How well do first-principles methods describe NaCl·2H2O (P21/c)?

Density: calculated: r2SCAN+rVV10 1.72 g/cm³ | experiment: 1.63 g/cm³ (hydrohalite, specific gravity); 1.654 g/cm³ (hydrohalite, X-ray density)
Volume: calculated: r2SCAN+rVV10 11.43 Å³/atom | experiment: 11.84 Å³/atom (150 K, diffraction)